triclinic La₂Fe₂GaGe₃ in No. 1 by r²SCAN → bulk elastic modulus 84 GPa
Na2BeB2O5 in P21 by r²SCAN → bulk elastic modulus 105 GPa
B2S3 in Cm by r²SCAN → bulk elastic modulus 14 GPa
CsBiMn4Te3 in Amm2 by r2SCAN+rVV10 → bulk elastic modulus 15 GPa
Cr3NiSi4 in R3 by r²SCAN → bulk elastic modulus 155 GPa
hexagonal Mn₃Fe₃Si₂P in No. 189 by r²SCAN → bulk elastic modulus 183 GPa
monoclinic sodium gallium hydride (NaGaH₄) in No. 14 by r²SCAN → bulk elastic modulus 32 GPa
tetragonal Ta₅Mo₂C₅ in No. 139 by r²SCAN → bulk elastic modulus 313 GPa
Co2Rh3Ge3 in Pbam by r²SCAN → bulk elastic modulus 173 GPa
orthorhombic Co₂PtB in No. 63 by r²SCAN → bulk elastic modulus 244 GPa
YFe2SiC in Cmcm by r²SCAN → bulk elastic modulus 143 GPa
trigonal Sr₂PtI₂ in No. 164 by r2SCAN+rVV10 → bulk elastic modulus 19 GPa
tetragonal Ti₄MoNi₃ in No. 123 by r²SCAN → bulk elastic modulus 167 GPa
Fe3Rh4In in P4/mmm by r²SCAN → bulk elastic modulus 195 GPa
orthorhombic LiMoSiO₄ in No. 62 by r2SCAN+U → bulk elastic modulus 125 GPa
monoclinic NaYMgWO₆ in No. 4 by r²SCAN → bulk elastic modulus 141 GPa
FeTcO3 in Cc by r2SCAN+U → bulk elastic modulus 210 GPa
tetragonal Li₈GeO₃N₂ in No. 119 by r²SCAN → bulk elastic modulus 102 GPa
MnCoRu4Sn2 in P4/mmm by r²SCAN → bulk elastic modulus 206 GPa
monoclinic BiGaO₃ in No. 15 by r²SCAN → bulk elastic modulus 123 GPa
triclinic Mn₄O₅(OH)₃ in No. 1 by r2SCAN+U → bulk elastic modulus 132 GPa
triclinic K₂SiC₂₃N(PF₆)F₆ in No. 1 by r2SCAN+rVV10 → bulk elastic modulus 84 GPa
Ba2As in I4/mmm by r2SCAN+rVV10 → bulk elastic modulus 29 GPa
FeRu in R-3m by r²SCAN → bulk elastic modulus 226 GPa
cubic Fe₁₁Co₂Pt₃ in No. 221 by r²SCAN → bulk elastic modulus 195 GPa
orthorhombic Nb₂MnCoSi₂ in No. 26 by r²SCAN → bulk elastic modulus 194 GPa
KAlH4 in Pnma by r²SCAN → bulk elastic modulus 13 GPa
orthorhombic CaNbO₃ in No. 62 by PBEsol → bulk elastic modulus 176 GPa
monoclinic CaYTiNbO₆ in No. 9 by r²SCAN → bulk elastic modulus 185 GPa
YCuS2 in I-42d by r²SCAN → bulk elastic modulus 65 GPa
FePd6Au in P4/mmm by r²SCAN → bulk elastic modulus 180 GPa
orthorhombic scandium fluoride (ScF₃) in No. 62 by r²SCAN → bulk elastic modulus 95 GPa; vs measured: ScF3 (Pm-3m): bulk modulus 60 GPa (powder, high-pressure diffraction in silicone oil)